DFT results

With HSE12s, we obtain for Ba2PdS in Fd-3m (remark: doubtful: it includes the strain energy of another functional's geometry) a ΔE vs. R-3m order of 1.436 meV per atom.
Calculations on C2N2S3 in Pnma, #62 with rVV10 yield a minimum optical phonon frequency ω_min at the Γ point (imaginary modes negative) of 40.26 cm-1.
Calculations on β-iron disilicide (under biaxial strain of -3% in the (010) plane) with PBEsol yield a harmonic mean of the directional hole effective masses of 0.276 m₀, a strain energy of 29.58 meV per atom and a mean biaxial stress (tension positive) of -13.75 GPa. Experiment gives unstrained FeSi2 (Cmce) a hole mass of 0.9 m_e (multi-band fit to Udono's measured conductivity).
With r2SCAN, we obtain for Nb2Fe3Ni4 in C2/m, #12 a N(E) within ~0.2 eV of EF of 0.740 states/eV per atom, a spin polarisation in the vicinity of the Fermi level of -37.72 % and a maximum local spin moment of 2.639 μ_B.
Calculations on nickel in Fm-3m, #225 (+1.5% [111] uniaxial strain, lateral dimensions fixed) with PBEsol yield a total magnetic moment per atom of 0.61 μB per atom. Experimentally, unstrained Ni (Fm-3m) has a saturation moment per atom of 0.6 μB (bulk).
Calculations on 2H-ScCuO2 (+1.5% uniaxial deformation along [0001]) with HLE17 (remark: doubtful) yield a harmonic mean of the directional hole effective masses of 6.963 m₀.
Calculations on calcium magnesium oxide in Pmmn, #59 with MS0 yield a theoretical energy band gap of 5.08 eV.
Calculations on NiCuAsO in P4/nmm, #129 (fixed PdCuAsO cell) with PBEsol (remark: doubtful) yield a N(E) within ~0.2 eV of EF of 0.612 states/eV per atom.
Calculations on BaRu3Ni2 in P6/mmm, #191 with r2SCAN yield a formation enthalpy of 0.41 eV atom⁻¹.
With r2SCAN, we obtain for Zr3Pt3Ge2Si in P-62m, #189 a theoretical energy band gap of 0.00 eV.
Calculations on Au8SiGe3S12 in P1, #1 (fixed Ag8SiGe3S12 cell) with r2SCAN yield a harmonic mean of the directional hole effective masses of 1.104 m₀.
With r2SCAN+SOC, we obtain for lanthanum oxide in P-3m1, #164 (fixed Pu2O3 cell) a theoretical lowest direct bandgap of 4.233 eV. In experiments on La2O3 (C-form, Ia-3), the optical gap is 5.6 eV (film, onset of strong absorption, UV absorption edge).